Simulation summary

Hf2TiSnS8 in Cm, no. 8 | PBE+D3(BJ) | average volume per atom 21.1 Å^3/atom
GaN, +0.5% uniaxial strain along [11-20] | GFN1-xTB (tight binding) | average volume per atom 13.0 Å^3/atom [experiment: unstrained GaN (P63mc): volume = 11.52 Å³/atom (diffraction)]
Ta3SbSe10 in P4mm, no. 99 | DFT-PBE | average volume per atom 44.7 Å^3/atom
Ca2Cr2O5 in Pbam, no. 55, +1% biaxial strain in the (001) plane | DFT-r2SCAN (remark: not the ground state) | average volume per atom 11.8 Å^3/atom
CdScGaC2 in P-4m2, no. 115 | DFT-PBEsol | average volume per atom 15.5 Å^3/atom
VNiSi in F-43m, no. 216 | DFT-PBEsol | average volume per atom 13.3 Å^3/atom
HfZr4NbN6 in Cm, no. 8, -3% biaxial strain in the (001) plane | PET-MAD-S 1.6 (machine-learned potential) | average volume per atom 11.4 Å^3/atom
ordered CdSe0.5Te0.5 in R-3m, no. 166 | DFT-PBE | average volume per atom 26.3 Å^3/atom